First-principles data

[rigid-ion Morse (force field)] SnSi3O8 [Fmm2], at 2 GPa: V/N = 20.0 Å³/atom
[PET-OMat-S (machine-learned potential)] Cd2MgS2Se [Imm2]: V/N = 26.3 Å³/atom
[GGA-PBE] baddeleyite-type titanium dioxide: V/N = 10.0 Å³/atom; vs experiment: volume 8.68 Å³/atom (diffraction)
[GGA-PBE] TiSnO4 [I-4m2]: V/N = 13.1 Å³/atom
[GGA-PBE] ErMn6Sn4Ge2 [P6/mmm]: V/N = 16.5 Å³/atom
[DFT-LDA] stannite Cu2CdSnSe4 [I-42m]: V/N = 23.2 Å³/atom; vs experiment: volume 24.26 Å³/atom (diffraction)
[DFT-LDA] B2 TiRu [Pm-3m], +2% uniaxial strain along [001]: V/N = 14.0 Å³/atom; vs experiment: unstrained TiRu (Pm-3m): volume 14.47 Å³/atom (diffraction)
[GGA-PBEsol] Cs2PdI6 [Fm-3m]: V/N = 38.8 Å³/atom
[vdW-DF2] silicon carbide [P63/mmc]: V/N = 16.1 Å³/atom; vs experiment: SiC (51-layer polytype, R3m): volume 10.34 Å³/atom (diffraction)
[GGA-PBEsol] MoNbCN [P3m1]: V/N = 10.5 Å³/atom
[GGA-PBE] lithium indium telluride [R3m], +1% biaxial strain in the (0001) plane: V/N = 34.7 Å³/atom
[r2SCAN+rVV10] TaNbMo [P3m1]: V/N = 17.1 Å³/atom